DFT results

PBE0 run on Cs₃Bi₂I₆Cl₃ in No. 164 finished: atomic volume = 44.3 Å^3/atom
DFT (PBE) run on CsPbI₂Br in No. 62 finished: b lattice parameter = 11.828 Å, unit-cell edge length c = 8.780 Å
DFT (PBE) run on Li₂O in No. 225 finished: atomic volume = 8.2 Å^3/atom [expt.: volume = 8.19 Å³/atom (diffraction)]
r2SCAN+D4 run on BiCdO2Cl in P21/m finished: atomic volume = 18.7 Å^3/atom [expt.: volume = 18.65 Å³/atom (293 K, diffraction)]
vdW-DF-cx run on NaH in Fm-3m finished: formation energy per atom = -0.24 eV atom⁻¹ [expt.: formation enthalpy = -56.31 kJ/mol (rock salt)]
MS2 run on Rh finished: cell parameter a = 3.784 Å [expt.: a = 3.804 Å (fcc)]
revTPSS run on ZnIn₂Te₄ in No. 82 finished: formation energy per atom = -0.32 eV atom⁻¹
optB86b-vdW run on Ag₂MoO₄ in No. 227 finished: formation energy per atom = -1.25 eV atom⁻¹ [expt.: formation enthalpy = -200.4 kcal/mol]
DFT (PBE) run on pyrite-type OsSe₂ finished: atomic volume = 18.1 Å^3/atom [expt.: volume = 17.52 Å³/atom (diffraction)]
LAK run on HoPO4 in I41/amd (remark: 4f levels left out) finished: computed minimum direct band gap = 6.85 eV
DFT (PBE) run on Li3Al2 in R-3m finished: formation energy per atom = -0.19 eV atom⁻¹
revPBE+D3 run on spinel CdCr₂O₄ in No. 227 finished: cell parameter a = 8.631 Å [expt.: a = 8.6 Å (H1_1 (spinel type), diffraction)]
RPBE run on hP12-WB₂ in No. 194 finished: second-order elastic constant C33 = 658 GPa, second-order elastic constant C44 = 218 GPa, second-order elastic constant C66 = 216 GPa
r2SCAN+D4 run on YVO₄ in No. 141 finished: static εr = 11.0 [expt.: static permittivity = 11.03 (polycrystal, microwave TE01δ resonator)]
r2SCAN0 run on Cs2Hg6S7 in P42nm, on the r2SCAN+rVV10 structure finished: computed Eg = 2.35 eV [expt.: band gap = 1.61 eV]
revTPSS run on rock-salt RbH in Fm-3m finished: cell parameter a = 6.014 Å [expt.: a = 6.05 Å (powder, 300 K)]
PBE0 run on LiYF₄ in No. 88 finished: B0 = 85 GPa [expt.: bulk modulus = 81 GPa]
r2SCANh run on cementite (Fe₃C) finished: formation energy per atom = 0.23 eV atom⁻¹ [expt.: formation enthalpy = 25.1 kJ/mol (298 K)]
r2SCAN+D3 run on C15 ZrZn₂ finished: spin moment per Zr atom = 0.69 Bohr magnetons
r2SCAN+U run on perovskite YTiO₃ in No. 62 (remark: with HSE06's ε∞) finished: maximum phonon frequency at Γ with the non-analytical term correction = 698 cm⁻¹
r2SCAN0 run on HoAu3 in Pmmn finished: cell parameter a = 4.974 Å, b lattice parameter = 6.169 Å, unit-cell edge length c = 5.048 Å [expt.: a = 4.966, b = 6.06, c = 5.086 Å (diffraction, on the paper's own axes)]
HSEsol run on Heusler Co2MnSi in Fm-3m finished: cell parameter a = 5.546 Å [expt.: a = 5.645 Å]
SCAN run on K₃SmAs₂S₈ in No. 15 finished: formation energy per atom = -1.09 eV atom⁻¹
PBE+D3 run on EuCd₂P₂ in No. 164 finished: magnetic moment per atom = 1.40 μB per atom [expt.: saturation moment per atom = 1.38 μB (trigonal CaAl2Si2-type, 1.8 K, magnetometry)]
HSE06 hybrid DFT run on orthorhombic CaCl2 in Pnnm finished: formation energy per atom = -2.58 eV atom⁻¹ [expt.: formation enthalpy = -795.1 kJ/mol, or -2.747 eV/atom (298 K, Kubaschewski thermochemical tables)]
r2SCAN meta-GGA run on KAl3(SO4)2(OH)6 in R-3m finished: G (polycrystalline average) = 53.2 GPa, tensile modulus (isotropic) = 125 GPa, ν (polycrystalline) = 0.179, second-order elastic constant C11 = 194 GPa, second-order elastic constant C12 = 49.2 GPa, second-order elastic constant C13 = 25.9 GPa
HSE06 hybrid DFT run on C15 YIr₂ in No. 227 finished: cell parameter a = 7.514 Å [expt.: a = 7.5 Å (diffraction)]
BLYP run on TiN finished: G (polycrystalline average) = 173 GPa, tensile modulus (isotropic) = 424 GPa, ν (polycrystalline) = 0.226, second-order elastic constant C11 = 517 GPa, second-order elastic constant C12 = 128 GPa, second-order elastic constant C13 = 128 GPa [expt.: shear modulus = 210 GPa (polycrystal, 298 K), Young's modulus = 350 GPa, Poisson's ratio = 0.25, C11 = 631 GPa (cubic), C12 = 165 GPa (cubic)]
B3LYP run on cotunnite (PbCl2) in Pnma finished: formation energy per atom = -1.30 eV atom⁻¹ [expt.: formation enthalpy = -359 kJ/mol, or -1.24 eV/atom (standard enthalpy quoted from a thermochemical table)]
PBE0 run on NaBrO₃ in No. 198 finished: computed Eg = 7.34 eV [expt.: optical gap = 4.85 eV (single crystal, fundamental absorption, indirect transitions, optical absorption)]
SCAN run on YbCl₂ in No. 61 finished: atomic volume = 24.8 Å^3/atom [expt.: volume = 25.61 Å³/atom (diffraction)]
HSE06 hybrid DFT run on chalcopyrite LiGaTe₂, structure from r2SCAN with the rVV10 vdW correction finished: computed minimum direct band gap = 2.64 eV [expt.: band gap = 2.31 eV (chalcopyrite)]